Computed values

The (100) surface of LiBeAs [P4/nmm] (11.3 Å film) was studied in GGA-PBEsol, where its electron affinity (EA) equals 3.05 eV.
SrLaPd4As4 [C2/m] was studied in GGA-PBEsol, where its volume per atom equals 19.2 Å³/atom.
cubic ordered HgTe0.25S0.75 [P-43m, cubic] was studied in r²SCAN, where its G_Hill equals 12.40 GPa, its VRH Young's modulus equals 34.49 GPa, its maximum phonon frequency at Γ (simulation cell) equals 243.3 1/cm, its ΔH_mix relative to HgTe (F-43m) and HgS (F-43m) equals 24.89 meV per atom, its Hill-averaged Poisson ratio equals 0.391 and its polycrystalline longitudinal sound velocity equals 3.027 km/s.
When bulk Zr0.5Ti0.5O2 (alloy, Pbcn) is measured, the band gap is 3.65 eV (diffuse reflectance at room temperature). Within r2SCAN0, orthorhombic ordered Zr0.5Ti0.5O2(100) [Pmma, orthorhombic] (3.9 Å slab) is found to have a calculated smallest valence-to-conduction band gap at the same k-point of 6.012 eV.